Simulation summary

cubic TiIrPdCu (F-43m) was studied in hybrid DFT (HSE06), where its lowest optical phonon at the zone centre (negative if imaginary) equals 153.3 cm⁻¹. Within revPBE0, monoclinic AlNbO4 (C2/m) (+2% biaxial strain in the (001) plane) is found to have a computed smallest direct gap of 6.108 eV. Within HISS, hexagonal SrLiAs (P63/mmc) is found to have an elastic constant C13 of 21.39 GPa, an elastic constant C33 of 70.81 GPa, an elastic constant C44 of 37.09 GPa, a Poisson's ratio (Hill average) of 0.169, a longitudinal speed of sound in a polycrystal of 4.850 km/s and a transverse speed of sound in a polycrystal of 3.060 km/s. Within r2SCANh, Ca4Sn2SeO7 (Pm) is found to have a volume of 14.5 Å³/atom. rhombohedral ordered In0.5Al0.5P0.125As0.875 (R3m) was studied in HISS+SOC, where its computed smallest direct gap equals 1.667 eV and its hole mass (harmonic mean over directions) equals 0.247 m_e. Within AM05, tetragonal La3O4At (P4/mmm) is found to have an electron effective mass of 0.30 m_e. Within MS2, RbScTe2 (P-3m1) is found to have a volume of 34.4 Å³/atom. Within HISS, monoclinic Cu2ZnSnSeTe3 (Cm) (remark: doubtful) is found to have a computed band gap of 0.96 eV. orthorhombic titanium monotelluride (TiTe) (Pnma) was studied in LDA (VWN), where its density of states within about 0.4 eV of the Fermi level equals 0.751 states/eV per atom. δ′-niobium nitride (under biaxial strain of +1% in the (11-20) plane) was studied in DFT (r2SCAN), where its density of states within about 0.2 eV of the Fermi level equals 0.182 states/eV per atom, its mean Fermi velocity equals 4.305 10⁵ m/s, its energy relative to the unstrained cell equals 4.471 meV/atom and its mean in-plane stress, positive in tension equals 6.544 GPa. BaS3 (Aea2) was studied in DD-PBE0+SOC, where its computed smallest direct gap equals 2.649 eV. When BaS3 (P-421m) is measured, the optical gap is 2.6 eV (give or take 0.1, at room temperature, from a Tauc plot of transmittance, on a polycrystalline film). Within hybrid DFT (HSE06), trigonal CV2 (P-3m1) ([11-20] axis strained uniaxially by +1.2%) (remark: doubtful: the cells may differ in a second way, such as a distortion that only some of them made, so their differences needn't come from the stated change) is found to have a density of states within about 0.2 eV of the Fermi level of 0.319 states/eV per atom, a mean Fermi velocity of 4.815 10⁵ m/s, an energy relative to the unstrained cell of -2.774 meV/atom and a uniaxial stress, positive in tension of -3.313 GPa. Within PET-OMAD-S (machine-learned potential), Ta3Ga4 (Immm) is found to have a formation energy of -0.11 eV/atom. rutile GeO2 (P42/mnm) (-2% uniaxial strain along [001]) was studied in DFT (r2SCAN), where its volume equals 9.3 Å³/atom. As measured, unstrained GeO2 (P42/mnm) has a volume of 9.20 Å³/atom (diffraction). tetragonal SrSnP (P4/nmm) was studied in MACE-MPA-0 (machine-learned potential), where its lowest optical phonon at the zone centre (negative if imaginary) equals 39.34 cm⁻¹. BaCu2Ni (R3m) was studied in DFT (r2SCAN), where its resistivity from phonons at 300 K (in the basal plane) equals 9.282 μΩ cm, its resistivity from phonons at 300 K (along c) equals 45.28 μΩ cm, its electron-phonon coupling constant λ equals 0.247 and its electrons' mean free path at 300 K equals 10.39 nm.